compound	symmetry	system	functional	remark	result	expt.
GaAuTe2	R-3m	on the lattice of ScAuTe2	HSE06 hybrid DFT	-	calculated band gap 0.00 eV	-
C₆H₁₆I₂N₂Pd	C2/c	at 3 GPa	vdW-DF-cx	-	calculated direct gap Eg,dir 1.579 eV	-
Nb₂SrO₆	P3̄1m	-2.4% biaxial strain in the (0001) plane, other dimensions held	DD-r2SCANH	-	calculated direct gap Eg,dir 6.378 eV	unstrained Nb2SrO6 (P21/c): band gap 4.18 eV (powder, UV-vis diffuse reflectance absorption edge)
Sn₃Ni₄CoY₂	P4̄m2	-	mBEEF	-	electronic DOS in a window of about ±0.2 eV centered on the Fermi energy 0.608 states/eV per atom; spin polarization P close to the Fermi level -10.80 %; maximum local spin moment 1.918 μ_B	-
SnMo₃Nb₃Ge	R3	-	optB86b-vdW	-	ΔEf -0.20 eV per atom	-
In₄BSb₅	R3̄m	-	HSE06 hybrid DFT	-	V/N 25.5 A^3/atom	-
alpha-oxygen (O)	-	-1% uniaxial strain along [010]	BEEF-vdW	-	V/N 18.4 A^3/atom	-
SnNiAu₃Pt₃	Amm2	-	SevenNet-l3i5 (machine-learned potential)	-	bulk modulus 166 GPa	-
Mn2NiMg3	P4/mmm	-	MACE-MPA-0 (machine-learned potential)	-	elastic stiffness c44 67.48 GPa; νH 0.257; vL (polycrystal) 5.003 km s⁻¹; polycrystalline transverse sound velocity 2.861 km s⁻¹; Debye temperature from elastic wave velocities 373.6 K	-
Sc2Zn	I4/mmm	-	AM05	-	V/N 20.2 A^3/atom	-
Al₄AgCoRu₃	Fmm2	+3.6% biaxial strain in the (001) plane	OFR2	-	spin polarization P close to the Fermi level -7.95 %; maximum local spin moment 1.893 μ_B	-
Sc2PSe	Pmmn	on the lattice of Sc2AsSe	HSE06 hybrid DFT	-	bulk modulus 78 GPa	-
IrBa₃O₆	Fm3̄m	-	HSE06 hybrid DFT	-	calculated band gap 1.58 eV	-
Ga₂Mg₂O₅	P6₃/mmc	-	DFT (PBEsol)	without LO-TO splitting	highest-frequency Γ mode without LO–TO splitting 680 cm^-1	-
Sn	P6₃/mmc	-	PET-OMat-S (machine-learned potential)	-	elastic stiffness c44 15.75 GPa; νH 0.277; Vickers hardness predicted by an empirical model 2.761 GPa; vL (polycrystal) 3.325 km s⁻¹; polycrystalline transverse sound velocity 1.848 km s⁻¹; Debye temperature from elastic wave velocities 184.2 K	Sn (I41/amd): Poisson's ratio 0.33 (293 K, annealed), Vickers hardness 0.0647 GPa (polycrystal, load 0.49 N, 298 K, Vickers microhardness), longitudinal speed of sound 3.32 km/s (293 K, isotropic solid), transverse speed of sound 1670 m/s (298 K, rolled), Debye temperature 200 K (low-temperature value)
cubic BaZrO3	Pm-3m	started as Pm-3m	DFT (PBEsol)	-	average high-frequency dielectric constant 4.935; n∞ (orientational average) 2.221; birefringence (ne − no) 0.000	electronic permittivity 4